Simulation summary

At the DFT-PBE level, BaSrZrTiO6 (space group Pmmm) (-1.6% uniaxial strain along [010]) shows a volume of 13.6 Å³/atom.
According to PET-OMAD-S (machine-learned potential), YSc2InN4 (space group Pmm2) (+1% biaxial strain in the (001) plane) has an energy relative to the unstrained cell of 2.899 meV/atom and a mean in-plane stress, positive in tension of 3.731 GPa.
At the PBE+D3 level, an ultrathin sheet of BiTeCl (bismuth tellurochloride) (+1.6% uniaxial strain along a shortest lattice vector, other dimensions held) (remark: doubtful) shows an electron affinity of 4.26 eV.
According to rVV10, GeBi3InTe7 (space group P3m1) has a lattice constant a of 4.433 Å, a lattice constant c of 24.02 Å, a density of 6.936 g/cm³, a mean distance to the nearest neighbour of 3.087 Å, a shortest distance from Ge to its first shell of neighbours of 3.054 Å and a longest distance from Ge to its first shell of neighbours of 3.067 Å.
At the DFT-PBE level, IrCu3Al8 (space group C222) (-3% biaxial strain in the (010) plane) (remark: doubtful) shows an energy relative to the unstrained cell of 19.91 meV/atom.
At the SCAN level, W4GeSi7 (space group Amm2) (remark: doubtful: it includes the strain energy of another functional's geometry) shows a formation energy of -0.22 eV/atom.
According to DFT (r2SCAN), hcp zinc (space group P63/mmc) has a volume of 14.1 Å³/atom. Measurements on it find a volume of 15.21 Å³/atom (diffraction).
According to DFT-PBE, Li2TaNbO6 (space group R-3) (+1.5% biaxial strain in the (0001) plane) has a volume of 11.1 Å³/atom.
At the DFT-PBE level, Ta3GeSi5 (space group Cm) shows a density of 9.288 g/cm³, a mean distance to the nearest neighbour of 2.693 Å, a lattice constant a of 8.898 Å, a lattice constant b of 3.300 Å, a lattice constant c of 9.911 Å and a β of the conventional cell of 111.8 °.
According to DFT-PBEsol, Cd3Zn2O5 (space group R-3m) has a formation energy of -1.15 eV/atom.
At the optB86b-vdW level, ZrN (zirconium nitride) (space group P-6m2) shows a density of states within about 0.2 eV of the Fermi level of 0.762 states/eV per atom, a mean Fermi velocity of 3.118 10⁵ m/s and an energy relative to the rocksalt structure of 391.1 meV/atom.
According to GW (G0W0 from PBE), HgCl2 (mercuric chloride) (space group P42/nmc) has a computed band gap of 2.93 eV. Experimentally, HgCl2 (Pnma) has a band gap of 4.4 eV.